DFT results

## 1T-SnSSe, nanosheet, 1-layer
r²SCAN+D3(BJ) results
remark: doubtful
CBM depth below vacuum: 5.4 eV

## orthorhombic tridymite (silicon(IV) oxide) (C2221, no. 20)
BKS (force field) results
volume per atom: 15 Å^3/atom
experiment: volume = 15.08 Å³/atom (diffraction)